Simulation summary

hexagonal MoSeTe (#187) by PBE+D3(BJ) → hole effective mass mh* harmonically averaged over directions 0.788 m₀, shear modulus (VRH average) 41.14 GPa, aggregate Young's modulus Y (VRH) 97.95 GPa, C11 160.8 GPa, C12 35.16 GPa
NiGaAs (F-43m) by LDA → density 7.613 g cm⁻³, average nearest-neighbor distance ⟨dNN⟩ 2.433 Å, a 5.619 Å, average nearest-neighbor distance at the 4-coordinate Ga site 2.433 Å
CaHg2ZrS4 (Pc) by GGA-PBEsol → atomic volume 23.2 Å³/atom
hexagonal HfAl (#187) by GGA-PBE → atomic volume 19.7 Å³/atom
orthorhombic WMoO6 (#25), (010)-plane biaxial strain: -2% by GGA-PBEsol → mean in-plane normal stress in the tension-positive convention -8.824 GPa
orthorhombic ZrPtSi (#62), shear strain of +1.8% between the [001] and [010] directions by optB88-vdW → energy relative to the unstrained structure 1.778 meV/atom, shear component of the stress tensor 1.882 GPa
Pb2Sn2I7Br, sheet, in-plane εxx = εyy = +1% by GGA-PBE → average nearest-neighbor distance ⟨dNN⟩ 3.179 Å, height difference Δz between the highest and lowest atoms 3.717 Å, shortest I–neighbor distance in the first coordination shell 3.221 Å, maximum distance from I to its first-shell neighbors 3.288 Å
InGaSe2, sheet, +3% biaxial strain in its plane by BLYP → electron affinity 4.97 eV
hexagonal AlB5P6 (#189) by PBE+D3(BJ) → a 5.764 Å, unit-cell edge length c 6.786 Å, density 2.269 g cm⁻³, average nearest-neighbor distance ⟨dNN⟩ 1.895 Å, shortest P–neighbor distance in the first coordination shell 1.809 Å, maximum distance from P to its first-shell neighbors 1.924 Å
FePtNi6 (Pmm2), +2% biaxial strain in the (010) plane, other dimensions held by GGA-PBEsol → magnetization M 0.86 μ_B/atom
SiC (P63/mmc) by PW91 → atomic volume 8.7 Å³/atom; vs observed: SiC (R3m): volume 10.33 Å³/atom (diffraction)
zincblende SiGe by HSE → theoretical lowest direct bandgap 2.182 eV
trigonal Na2CoNiO4 (#164), (0001)-plane biaxial strain: -1.6% by GGA-PBEsol → a 2.868 Å, unit-cell edge length c 10.50 Å, density 5.056 g cm⁻³, average nearest-neighbor distance ⟨dNN⟩ 2.029 Å, shortest O–neighbor distance in the first coordination shell 1.918 Å, maximum distance from O to its first-shell neighbors 1.944 Å
SnSi3 (P3m1) by PET-MAD-S 1.6 (machine-learned potential) → atomic volume 23.6 Å³/atom
InAlN2 (P3m1) by GW (G0W0@PBEsol) → theoretical lowest direct bandgap 1.933 eV; vs observed: Al0.5In0.5N (alloy, wurtzite, P63mc): optical gap 2.56 eV (film, sputtered on sapphire, degenerate n-type 10^20-10^21 cm-3, Burstein-Moss shifted)
WZrS4, sheet by r²SCAN → theoretical energy band gap 0.00 eV
hexagonal NbWS4 (#187) by rVV10 → C33 61.72 GPa, C44 9.77 GPa
Nb2SnMoS8, sheet, uniaxial ε = +0.8% along the shortest lattice translation by GGA-PBE → in-plane lateral strain -0.299 %
trigonal InGaP2 (#156) by r²SCAN → theoretical energy band gap 1.06 eV; vs observed: InGaP2 (phase not stated): band gap 1.8 eV
NiCuZn2 (Pmmm), -1.2% biaxial strain in the (010) plane by GGA-PBE → theoretical energy band gap 0.00 eV
hexagonal CoCu (#187) by GGA-PBE → near-Fermi-level density of states (DOS, window half-width ≈ 0.2 eV) 1.005 states/eV per atom, mean magnitude of the group velocity on the Fermi surface 3.217 10⁵ m/s, degree of spin polarisation around EF -67.50 %, largest on-site spin moment 1.755 μ_B
FeB-type TiSi, uniaxially strained by +1% along [001] by r²SCAN → near-Fermi-level density of states (DOS, window half-width ≈ 0.2 eV) 0.284 states/eV per atom, energy relative to the unstrained structure 1.353 meV/atom, tension-positive uniaxial stress 2.839 GPa
InS, sheet, uniaxial ε = +4.5% along the shortest lattice translation by GGA-PBEsol → lowest ω_opt(Γ) (< 0 if imaginary) 42.15 cm^-1
rocksalt ZrN by LDA → C44 135.5 GPa; vs observed: C44 138 GPa (295 K, neutron scattering)